Computed values

Y5C (R-3m, rhombohedral) | r²SCAN | cell volume per atom: 28.5 A^3/atom
Al3Fe4Ti2 (P-3m1, trigonal) | r²SCAN | cell volume per atom: 12.6 A^3/atom
Sc2La2BaO7 (P42/mnm, tetragonal) | r²SCAN | cell volume per atom: 14.6 A^3/atom
x-dicalcium silicate | r²SCAN | cell volume per atom: 14.2 A^3/atom; vs lab value: volume = 14.02 Å³/atom (298 K, diffraction)
uranium(IV) phosphite (U(HPO3)2) (P-3m1, trigonal) | r2SCAN+rVV10 | cell volume per atom: 13.5 A^3/atom
BaCaO2 (Pnma) | r²SCAN | cell volume per atom: 17.6 A^3/atom
CaNiP2O7 (P-1) | r2SCAN+U | cell volume per atom: 11.3 A^3/atom; vs lab value: volume = 11.32 Å³/atom (diffraction)
strontium aluminate (SrAl2O4) (C2, monoclinic) | r²SCAN | cell volume per atom: 13.8 A^3/atom; vs lab value: SrAl2O4 (P21): volume = 13.71 Å³/atom (diffraction)